Calculated properties

Within PBEsol, CeYN2 (R-3m) is found to have a volume of 14.9 Å³/atom. Within HSE06, GaV₄Te₄Se₄ (F-43m) is found to have a computed least direct gap of 1.22 eV. nickel monoboride (P6₃/mmc) was studied in PBEsol, where its volume equals 8.1 Å³/atom. Experimentally, NiB (Cmcm) has a volume of 8.02 Å³/atom (diffraction). Within HSE06, Sr7Ag2O12 (R32) is found to have a computed least direct gap of 2.33 eV. Within r2SCAN+D4, TeSO₆ (C2/m) is found to have a formation energy of -1.05 eV/atom. K₇AsS₂ (I4/mmm) was studied in HSE06+D3, where its formation energy equals -0.93 eV/atom. Ni₂SnBr₆ (P-31c) was studied in r2SCAN+rVV10, where its net magnetic moment equals 0.00 μB/atom. Within an optimally tuned hybrid, BPH (P3m1) is found to have a computed band gap of 3.22 eV.